According to hybrid DFT (HSE06), TiWN (P4/nmm, No. 129) has a bulk modulus B0 of 288 GPa.
At the CHGNet 0.3.0 (machine-learned potential) level, IrAg7 (Fm-3m) (at 6 GPa) shows a cell volume per atom of 16.6 A^3/atom.
At the DFT (r2SCAN) level, Rb4MoS4 (P-43m, No. 215) (remark: doubtful) shows a conduction-band effective mass of 1.27 m₀.
At the r2SCAN+D3(BJ) level, C4H6N4O3Se2 (P-1, No. 2) (-2.4% biaxial strain in the (100) plane) (remark: doubtful) shows a directionally averaged hole effective mass (harmonic mean) of 5.336 m₀.
According to rev-vdW-DF2, LuFeNO (P4/mmm) (spins parallel) has a net magnetic moment μ of 0.95 Bohr magnetons per atom.
At the PBEsol+SOC level, NpAu2Ge2 (I4/mmm) (+0.75% uniaxial strain along [100]) (remark: not the ground state) shows a net magnetic moment μ of 0.73 Bohr magnetons per atom.
According to DFT (r2SCAN), Zr2AgAuCd4 (Amm2, No. 38) has a DOS near EF (about ±0.2 eV) of 0.506 states/eV per atom.
According to DFT (PBEsol), Sn3As4 (P-43m, No. 215) has a directionally averaged hole effective mass (harmonic mean) of 0.354 m₀.
According to DFT (PBEsol), V2GaS4 (I41/amd) (-2% uniaxial strain along [110]) has a DOS near EF (about ±0.4 eV) of 0.593 states/eV per atom, a highest spin moment of any atom of 1.778 μB, an E_strained − E_unstrained of 1.218 meV atom⁻¹ and a uniaxial stress (+ tensile, − compressive) of -1.412 GPa.
At the MACE-MPA-0 (machine-learned potential) level, V3Cr4 (R-3, No. 148) (+1% uniaxial strain along [0001]) shows an E_strained − E_unstrained of 0.680 meV atom⁻¹ and a uniaxial stress (+ tensile, − compressive) of 1.752 GPa.
At the PET-OMat-S (machine-learned potential) level, ZrTiMn2Cu8Ga4 (I4/mmm) shows a bulk modulus B0 of 122 GPa.
At the hybrid DFT (HSE06) level, Sn4P5N3 (R3, No. 146) shows a DOS near EF (about ±0.4 eV) of 0.112 states/eV per atom.
According to DFT (r2SCAN), HgIn2PbI3Cl (P1, No. 1) (P1 order with 40% unlike pairs) has a directionally averaged hole effective mass (harmonic mean) of 0.567 m₀ and an energy per atom referenced to the Cm-ordered phase with 42% unlike pairs of 6.474 meV atom⁻¹.
According to HSEsol, D022 VAl3 (I4/mmm) (+2% biaxial strain in the (110) plane, other dimensions held) has a theoretical energy band gap of 0.00 eV.
According to DFT (PBEsol), PtSn4 (Ccce) (+1.5% shear strain between [010] and [001]) has a DOS near EF (about ±0.2 eV) of 0.314 states/eV per atom, an E_strained − E_unstrained of 0.349 meV atom⁻¹ and a shearing stress of 0.265 GPa.
According to DFT (r2SCAN), Ag3AuIn8 (Ibam, No. 72) has a volumetric mass density of 8.881 g/cm³, an average distance from each atom to its closest neighbor of 2.915 Å, a lattice constant a of 9.642 Å, a unit-cell parameter b of 11.59 Å and a unit cell dimension c of 9.630 Å.
According to DFT (r2SCAN), ordered InP0.4Sb0.6 (Immm, No. 71) (+1.12% shear strain between [100] and [001]) has an average distance from each atom to its closest neighbor of 2.828 Å, a minimum distance from P to its nearest neighbors of 2.666 Å and a first-shell P bond distance (max.) of 2.927 Å.
According to DFT (r2SCAN), Ru3AlCo3 (R3m) (-2.4% uniaxial strain along [0001]) (remark: not the ground state; doubtful) has a cell volume per atom of 12.7 A^3/atom.
At the DFT (r2SCAN) level, Sr3Sc2Cr2As2O5 (I4/mmm, No. 139) shows a net magnetic moment μ of 0.00 Bohr magnetons per atom.
At the DFT (PBEsol) level, Rh4NiSi2 (R-3m) shows a DOS near EF (about ±0.2 eV) of 0.753 states/eV per atom, a G_Hill of 94.32 GPa, a Hill-averaged Young's modulus of 250.2 GPa, a second-order elastic constant C11 of 363.6 GPa, a second-order elastic constant C12 of 199.3 GPa and a second-order elastic constant C13 of 165.6 GPa.
At the hybrid DFT (HSE06) level, CdAsP (I2_12_12_1, No. 24) shows a theoretical lowest direct band-gap energy E_dir of 1.773 eV.
According to DFT (r2SCAN), CoNiPt2 (P-1) has a formation enthalpy of -0.11 eV per atom.
At the DFT (PBEsol) level, RbLiIrCl6 (P312, No. 149) shows a net magnetic moment μ of 0.11 Bohr magnetons per atom.
At the rVV10 level, C5H16N2O10P2 (P-1, No. 2) (at 1 GPa) shows a cell volume per atom of 8.4 A^3/atom. As measured, C5H16N2O10P2 (P-1) at ambient pressure has a volume of 8.76 Å³/atom (193 K, diffraction).